1. Cs3RbPd2TeSe3 (P1): vdW-DF3-opt2 hole mass (harmonic mean over directions) 1.153 m_e, energy of mixing from Cs3RbPd2Te4 and Cs3RbPd2Se4 in the C2 structure 9.067 meV/atom
2. γ-CuI (F-43m): DFT-r2SCAN volume 27.3 Å³ per atom; vs expt.: volume = 27.74 Å³/atom (diffraction)
3. orthorhombic LaScO3 (Pnma), +1.2% uniaxial strain along [010]: PET-MAD-S 1.6 (machine-learned potential) energy relative to the unstrained cell 1.067 meV/atom, uniaxial stress, positive in tension 2.180 GPa
4. Ge2S3Te (P3m1): rVV10 density of states within about 0.2 eV of the Fermi level 0.387 states/eV per atom
5. MgHgZnS3 (Cm): PET-OMAD-S (machine-learned potential) (remark: without LO-TO splitting) highest zone-center phonon 349 cm⁻¹
6. Ca2Mg3Pd (R-3m): DFT-PBEsol volume 24.0 Å³ per atom
7. FrK4Br5 (Immm): DFT-PBEsol lowest optical phonon at the zone centre (negative if imaginary) 23.41 cm⁻¹
8. MgZnSe2 (R-3m): HISS computed smallest direct gap 1.984 eV, shear modulus (Hill average) 28.40 GPa, Young's modulus (Hill average) 75.69 GPa, elastic constant C11 128.4 GPa, elastic constant C12 56.64 GPa, elastic constant C13 41.20 GPa
9. sodium iodate (R3c): DFT-HSE06 computed band gap 3.96 eV
10. Tl4Bi (P-3m1): DFT-HSE06 computed band gap 0.00 eV
11. cubic zirconium monoxide: MS2 density of states within about 0.4 eV of the Fermi level 0.468 states/eV per atom
12. InGaB2N4 (Amm2): DFT-r2SCAN hole mass (harmonic mean over directions) 0.515 m_e
13. WCr2 (Fd-3m): DFT-HSE06 (remark: without LO-TO splitting) highest zone-center phonon 428 cm⁻¹
14. Ba2MgSeO6 (Fm-3m): DFT-HSE06 formation energy -2.11 eV per atom
15. Mg2Ge2PBi3 (C2): DFT-r2SCAN lattice constant a 13.37 Å, lattice constant b 6.518 Å, lattice constant c 6.270 Å, density 5.753 g/cm³, mean distance to the nearest neighbour 2.552 Å, β of the conventional cell 115.8 °
16. Ba4LiAg3P4 (Imm2): DFT-r2SCAN (remark: doubtful: two programs disagree under PBEsol) computed band gap 0.66 eV
17. lithium niobite (P6_3/mmc), +1% equibiaxial strain in (10-10): SOGGA computed band gap 1.57 eV
18. V2Ni3Pd (Pmm2): DFT-HSE06 density of states within about 0.4 eV of the Fermi level 0.574 states/eV per atom, highest zone-centre vibration of the computed cell 285.9 cm⁻¹
19. AlPt (Pmma), cell parameters taken from CoPt: DFT-PBEsol density of states within about 0.4 eV of the Fermi level 0.262 states/eV per atom, highest zone-centre vibration of the computed cell 387.9 cm⁻¹
20. TaRuCu4 (F-43m): DFT (LDA) density of states within about 0.2 eV of the Fermi level 0.636 states/eV per atom
21. Pb2CdSnS4 (R-3m): BEEF-vdW computed smallest direct gap 0.642 eV
22. Ba2GaAl (R3m), +1.5% equibiaxial strain in (0001): DFT-PBEsol density of states within about 0.2 eV of the Fermi level 0.710 states/eV per atom, energy relative to the unstrained cell 3.530 meV/atom, mean in-plane stress, positive in tension 0.970 GPa
23. Mn2RuC6N6 (P-31m): DFT-r2SCAN (remark: not the ground state) lattice constant a 6.042 Å, lattice constant c 6.718 Å, density 2.870 g/cm³, mean distance to the nearest neighbour 1.372 Å
24. silver zinc phosphate (I-4), ε_biax = +1.6% in the (001) plane, all other strains zero: r2SCAN+D3(BJ) lowest optical phonon at the zone centre (negative if imaginary) 71.87 cm⁻¹, mean electronic relative permittivity 2.889, long-wavelength refractive index (mean over directions) 1.700, birefringence (extraordinary less ordinary index) -0.016